DFT results

[TM] Pt2CuZn (space group Pmmm, No. 47): calculated bandgap energy = 0.00 eV
[TASK] Cr2CoGe (space group F-43m, No. 216): near-Fermi-level density of states (DOS, window half-width ≈ 0.2 eV) = 0.556 states/eV per atom, average Fermi velocity = 1.783 10⁵ m/s, degree of spin polarisation around E_F = 97.06 %, largest atomic spin magnetic moment = 3.429 μ_B
[HSE06] Hf3B4 (space group Immm): near-Fermi-level density of states (DOS, window half-width ≈ 0.2 eV) = 0.205 states/eV per atom
[HSE06] MgZr4N5 (space group Immm, No. 71): near-Fermi-level density of states (DOS, window half-width ≈ 0.2 eV) = 0.196 states/eV per atom
[r2SCAN] V2Ta3Nb2C7 (space group R3m, No. 160): cell volume per atom = 10.6 Å3/atom
[r2SCAN] LaSc3Co4Ge2Si2 (space group I4mm, No. 107): a-axis lattice constant = 5.450 Å, c lattice constant = 13.71 Å, ρ_calc = 5.796 g/cm3, average distance from each atom to its closest neighbor = 2.477 Å, shortest Si–neighbor distance in the first coordination shell = 2.296 Å, d_max from Si to its first coordination shell = 2.323 Å
[PBEsol] PdCo3SiGe3 (space group Cm, No. 8), under biaxial strain of -0.8% in the (100) plane: calculated bandgap energy = 0.00 eV
[r2SCAN] TiCo4Ni (space group F-43m, No. 216) (remark: doubtful): cell volume per atom = 11.8 Å3/atom
[r2SCAN] Be3Zn3Se4Te2 (space group P3m1, No. 156): calculated bandgap energy = 1.47 eV
[PBEsol] KBaAs (space group F-43m, No. 216) (remark: without LO-TO splitting): highest optical phonon frequency at Γ = 131 cm-1
[WC] MoW2Ge (space group Ama2, No. 40): near-Fermi-level density of states (DOS, window half-width ≈ 0.2 eV) = 0.479 states/eV per atom
[HSE06] Mg2ZnAl (space group P4mm, No. 99): calculated bandgap energy = 0.00 eV
[LDA] SrBiF6 (space group R-3m), at 8 GPa: near-Fermi-level density of states (DOS, window half-width ≈ 0.2 eV) = 0.330 states/eV per atom
[PBEsol] LiCr2IO6 (space group R3, No. 146): ΔH_f = -1.47 eV/atom
[LDA] MnHg3Se4 (space group P-43m), spins ferromagnetic: cell volume per atom = 26.5 Å3/atom
[PET-OMat-S (machine-learned potential)] LaPd4Al (space group Cmmm, No. 65) (remark: without LO-TO splitting): highest optical phonon frequency at Γ = 300 cm-1
[Stillinger-Weber (force field)] CdZn4S3Se2 (space group I-4m2, No. 119): cell volume per atom = 21.9 Å3/atom
[vdW-DF2] Sn2HfCl8 (space group C2/m, No. 12) (remark: doubtful): CBM effective mass = 0.77 m_e
[WC] AgPt (space group P4/mmm, No. 123): near-Fermi-level density of states (DOS, window half-width ≈ 0.2 eV) = 0.696 states/eV per atom
[PET-OMat-S (machine-learned potential)] IrSiP (space group Pmn2_1, No. 31), biaxially strained by +1.5% in the (010) plane, cell otherwise fixed: strain energy E_s = 8.629 meV per atom, average in-plane stress (tensile positive) = 5.726 GPa
[r2SCAN] silver aluminum oxide (space group Pna2_1, No. 33), under biaxial strain of +1% in the (001) plane: a-axis lattice constant = 5.446 Å, b = 7.038 Å, c lattice constant = 5.358 Å, ρ_calc = 5.397 g/cm3, average distance from each atom to its closest neighbor = 1.909 Å, shortest O–neighbor distance in the first coordination shell = 1.756 Å; vs experimental value: AgAlO2 (Pna21): a = 5.431, b = 6.98, c = 5.375 Å (diffraction, on the paper's own axes)
[revTPSS] CsAlSe2 (space group Immm, No. 71), at 8 GPa: cell volume per atom = 25.8 Å3/atom
[OFR2] CdZnS2 (space group Amm2, No. 38): median energy of optical excitations = 4.995 eV
[HSE06] HfTa2CrC4 (space group C2/m, No. 12): ΔH_f = -0.60 eV/atom
[HSE06+D3] In5Ga3Se7S (space group P3m1, No. 156), under biaxial strain of +2.4% in the (0001) plane: cell volume per atom = 28.7 Å3/atom
[r2SCAN] CaYCo (space group Cmcm, No. 63), FM state: magnetization M = 0.22 μB per atom
[r2SCAN] SrMg2Ti2O7 (space group P1, No. 1) (remark: doubtful): CBM effective mass = 1.91 m_e
[LDA] Cu4AgAl5 (space group P4/mmm, No. 123), uniaxial [110] strain of +2.4%: near-Fermi-level density of states (DOS, window half-width ≈ 0.2 eV) = 0.314 states/eV per atom
[HSE06] Mo2TiTe6 (space group C2/m, No. 12): calculated bandgap energy = 0.00 eV
[GW (G₀W₀@r²SCAN)] Mg3ZnPb2S4Se2 (space group P1, No. 1), cell parameters taken from Mg3ZnCd2S4Se2: calculated direct gap E_g,dir = 3.072 eV
[MACE-MPA-0 (machine-learned potential)] La2CrCu3P4 (space group P-4m2, No. 115): cell volume per atom = 17.1 Å3/atom
[PBEsol] Sn7Te (space group Fm-3m, No. 225) (remark: without LO-TO splitting): highest optical phonon frequency at Γ = 98 cm-1